DFT results

TiRu5Al4 (P4/mmm), at 10 GPa / LAK / density of states within about 0.2 eV of the Fermi level: 0.649 states/eV per atom
MoCuF6 (R-3) / PBEsol / density of states within about 0.2 eV of the Fermi level: 0.742 states/eV per atom / spin polarisation near the Fermi level: 100 % / largest spin moment on one atom: 1.104 μB
RhPbO3 (P6_3/mmc) / HSE06 / density of states within about 0.2 eV of the Fermi level: 0.407 states/eV per atom
MnVCaP2 (I-4m2) / HSE06 (remark: doubtful) / density of states within about 0.2 eV of the Fermi level: 0.243 states/eV per atom / spin polarisation near the Fermi level: -94.23 % / largest spin moment on one atom: 3.679 μB
YRuIn5 (P4/mmm) / TM / density of states within about 0.2 eV of the Fermi level: 0.401 states/eV per atom
Cu3Ag (C2/m), biaxial ε∥ = -1.2%, (001) plane / r2SCAN / density of states within about 0.2 eV of the Fermi level: 0.268 states/eV per atom / mean Fermi velocity: 10.98 10⁵ m/s / energy relative to the unstrained cell: 1.571 meV/atom / mean in-plane stress, positive in tension: -1.629 GPa
CoCrGe (P-62m) / MS-PBEl / density of states within about 0.2 eV of the Fermi level: 0.848 states/eV per atom / spin polarisation near the Fermi level: 46.59 % / largest spin moment on one atom: 2.534 μB
VCoTi2Si2 (R3m) / LAK / density of states within about 0.2 eV of the Fermi level: 0.282 states/eV per atom / spin polarisation near the Fermi level: -30.26 % / largest spin moment on one atom: 1.792 μB
In2Ni3AgZr2 (P-4m2), uniaxially strained by +1.5% along [001] / r2SCAN / density of states within about 0.2 eV of the Fermi level: 0.635 states/eV per atom / energy relative to the unstrained cell: 0.652 meV/atom / uniaxial stress, positive in tension: 0.943 GPa
Sn2YN3 (I4/mmm) / PBEsol / density of states within about 0.2 eV of the Fermi level: 0.292 states/eV per atom
CoPt3 (P4/nmm), on the lattice of CoMn3 / r2SCAN+rVV10 / density of states within about 0.2 eV of the Fermi level: 0.899 states/eV per atom / spin polarisation near the Fermi level: -1.65 %
NiCa2N2 (C2/m), uniaxially strained by -0.5% along [010] / optB88-vdW / density of states within about 0.2 eV of the Fermi level: 0.385 states/eV per atom
PrCuO3 (R-3c), +3.38% shear strain between [11-20] and [0001] / PBEsol / density of states within about 0.2 eV of the Fermi level: 1.583 states/eV per atom / spin polarisation near the Fermi level: 75.17 % / largest spin moment on one atom: 1.502 μB / energy relative to the unstrained cell: 2.153 meV/atom / shear stress: 1.841 GPa
Ga2Y2Se (R-3m) / r2SCAN / density of states within about 0.2 eV of the Fermi level: 0.215 states/eV per atom
Ti2Pt3 (Cmcm), +2.4% uniaxial strain along [001] / r2SCAN / density of states within about 0.2 eV of the Fermi level: 0.581 states/eV per atom / energy relative to the unstrained cell: 6.675 meV/atom / uniaxial stress, positive in tension: 5.805 GPa
GeSiC (Ima2), at 9 GPa / r2SCAN+rVV10 / density of states within about 0.2 eV of the Fermi level: 0.330 states/eV per atom
Mo5NbTi4 (P4/mmm) / r2SCAN / density of states within about 0.2 eV of the Fermi level: 1.468 states/eV per atom
SbBSe (R-3m), biaxial ε∥ = +1.5%, (0001) plane / r2SCAN-L / density of states within about 0.2 eV of the Fermi level: 0.138 states/eV per atom
Fe2Ga2Te5 (P-3m1) / BEEF-vdW (remark: not the ground state; doubtful: the cell isn't fully relaxed) / density of states within about 0.2 eV of the Fermi level: 1.087 states/eV per atom / spin polarisation near the Fermi level: -59.88 % / largest spin moment on one atom: 2.677 μB
CV2 (P-3m1), biaxial ε∥ = -1%, (11-20) plane / LDA / density of states within about 0.2 eV of the Fermi level: 0.573 states/eV per atom / mean Fermi velocity: 2.150 10⁵ m/s / energy relative to the unstrained cell: 3.493 meV/atom / mean in-plane stress, positive in tension: -5.402 GPa
Cu2AgBa (R-3m) / HSE06 / density of states within about 0.2 eV of the Fermi level: 0.327 states/eV per atom / mean Fermi velocity: 6.642 10⁵ m/s / shear modulus (Hill average): 15.55 GPa / Young's modulus (Hill average): 41.59 GPa / elastic constant C11: 84.57 GPa / elastic constant C12: 48.20 GPa
FeLaSi (P4/nmm), biaxial ε∥ = +1.5%, (100) plane / r2SCAN+SOC / density of states within about 0.2 eV of the Fermi level: 0.924 states/eV per atom / energy relative to the unstrained cell: 3.284 meV/atom / mean in-plane stress, positive in tension: 1.630 GPa
D023 Pd3Mn (I4/mmm) / SCAN / density of states within about 0.2 eV of the Fermi level: 0.657 states/eV per atom / spin polarisation near the Fermi level: -39.37 % / largest spin moment on one atom: 4.180 μB; vs observed: ordered moment 4 μB (for Mn, give or take 0.2, by neutron diffraction, on a polycrystal)
InTi4CN2 (P-6m2), with the lattice vectors of Ti4AlCN2 / r2SCAN / density of states within about 0.2 eV of the Fermi level: 0.425 states/eV per atom
AgPt4Y (F-43m), with the lattice vectors of CaPt4Ag / PBEsol+SOC / density of states within about 0.2 eV of the Fermi level: 0.690 states/eV per atom
SnHgSeTe (Amm2), with the lattice vectors of PbSnSeTe / SCAN / density of states within about 0.2 eV of the Fermi level: 0.502 states/eV per atom / mean Fermi velocity: 5.168 10⁵ m/s
Ba2ErNbO6 (Fm-3m) / PBEsol / density of states within about 0.2 eV of the Fermi level: 1.045 states/eV per atom / spin polarisation near the Fermi level: -100 % / largest spin moment on one atom: 2.841 μB
Zn6AgSc (P4/mmm) / r2SCAN-L / density of states within about 0.2 eV of the Fermi level: 0.291 states/eV per atom
Al3Pt2Ce (P6/mmm), with the lattice vectors of CeNi2Al3 / PBEsol / density of states within about 0.2 eV of the Fermi level: 0.788 states/eV per atom
Mo2Ta (Fd-3m) / MN12-SX / density of states within about 0.2 eV of the Fermi level: 0.660 states/eV per atom
Bi2Te3-type In2Te3 / r2SCAN+D3(BJ) / density of states within about 0.2 eV of the Fermi level: 0.225 states/eV per atom / energy relative to the F-43m structure: -0.29 meV/atom
CuNi (Pm-3m) / PBEsol / density of states within about 0.2 eV of the Fermi level: 1.718 states/eV per atom / mean Fermi velocity: 1.816 10⁵ m/s / spin polarisation near the Fermi level: -33.08 % / largest spin moment on one atom: 0.143 μB